{"compound": "Ti2RuGe2", "space_group": "P4/mbm, No. 127", "method": "PET-OMat-S (machine-learned potential)", "atomic volume [Å³ per atom]": 15.7}
{"compound": "ordered In0.8Ga0.2N", "space_group": "I-4, No. 82", "method": "HSE06", "atomic volume [Å³ per atom]": 14.6}
{"compound": "Nb3Ag4", "space_group": "I4/mmm", "method": "r²SCAN", "atomic volume [Å³ per atom]": 17.7}
{"compound": "C2N2Se", "space_group": "Cmce, No. 64", "method": "MACE-MPA-0+D3(BJ) (machine-learned potential)", "atomic volume [Å³ per atom]": 21.9, "experimental value": "C2N2Se (Pbca): volume 18.94 Å³/atom (200 K, diffraction)"}